First-principles data

PBEsol0 predicts that SnF2 (space group P41212, tetragonal) (biaxial ε∥ = +2%, (110) plane) has a calculated smallest direct gap of 5.513 eV.

HSE06 predicts that TiSnS4 (space group P3m1, trigonal) has a calculated smallest direct gap of 1.332 eV.

PBEsol gives SnSi3O8 (space group Immm, orthorhombic) (biaxial ε∥ = -2%, (001) plane) a calculated smallest direct gap of 3.725 eV.

LDA predicts that a 2D sheet of Sc2Pb2S5 has a calculated smallest direct gap of 1.508 eV.

PBEsol predicts that CaCdS2O8 (space group Amm2, orthorhombic) (uniaxially strained by -1.2% along [100]) has a calculated smallest direct gap of 4.119 eV.

PBEsol predicts that Li6NAs (space group P-6m2, hexagonal) has a calculated smallest direct gap of 1.121 eV.

PBE0@PBE gives defect chalcopyrite CdAl2Te4 (space group I-4) (+2% uniaxial strain along [100]) a calculated smallest direct gap of 2.885 eV.

HSE06@PBE predicts that Mg2GeSiN4 (space group Pc, monoclinic) (uniaxially strained by -2% along [100]) has a calculated smallest direct gap of 5.127 eV.

HSE06 predicts that Na2AgBi3S6 (space group C2/m, monoclinic) (biaxial ε∥ = -1%, (001) plane) (remark: doubtful: the step to a band edge, which was taken from another method's bands, may not hold here) has a calculated smallest direct gap of 2.057 eV.

LDA predicts that Sr2ZrSnO6 (space group I4/m, tetragonal) (uniaxially strained by -0.8% along [001]) has a calculated smallest direct gap of 4.087 eV.

HSE06 gives ideal beta-cristobalite GeO2 a calculated smallest direct gap of 5.186 eV. As measured, GeO2 (rutile, P42/mnm) has a band gap of 4.68 eV (10 K, optical absorption).

GW (G0W0 from PBE) predicts that cristobalite-type AlPO4 (space group I-4, tetragonal) has a calculated smallest direct gap of 8.859 eV.

PBEsol gives TiSiC2 (space group R3m, rhombohedral) a calculated smallest direct gap of 1.356 eV.

PBE+D3(BJ) gives NaCsGeBr6 (space group F-43m, cubic) a calculated smallest direct gap of 0.251 eV.

PBE gives ScAlN2 (space group R-3m, rhombohedral) a calculated smallest direct gap of 2.586 eV.

HSE06 predicts that K5AgSe3 (space group P-62m) has a calculated smallest direct gap of 1.971 eV.